Volume: calculated and measured

LuOs2Al10 (Cmcm)
- calculated, DFT (r2SCAN): 15.99 Å³/atom
- lab: 16.17 Å³/atom (293 K, diffraction)

Gd3GaO6 (Cmc21)
- calculated, DFT (r2SCAN): 13.86 Å³/atom
- calculated, hybrid DFT (HSE06): 13.88 Å³/atom
- calculated, DFT (PBE): 14.16 Å³/atom
- lab: 13.90 Å³/atom (293 K, diffraction)

CeRh2B2C (I4/mmm)
- calculated, PET-OMat-S (machine-learned potential): 12.61 Å³/atom
- calculated, DFT (PBEsol): 12.27 Å³/atom
- calculated, DFT (PBE): 12.6 Å³/atom
- lab: 12.52 Å³/atom (diffraction)

Ag3SI (R3)
- calculated, DFT (PBE): 24.08 Å³/atom
- calculated, DFT (LDA): 21.25 Å³/atom
- calculated, DFT (PBEsol): 22.14 Å³/atom
- lab: 23.27 Å³/atom (diffraction)